How well do first-principles methods describe hexagonal MnNiGa (P63/mmc)?

Bulk modulus
- calculated, r2SCAN: 139 GPa
- lab: 93.7 GPa (hexagonal, low-pressure, 300 K, synchrotron powder XRD in diamond anvil cell)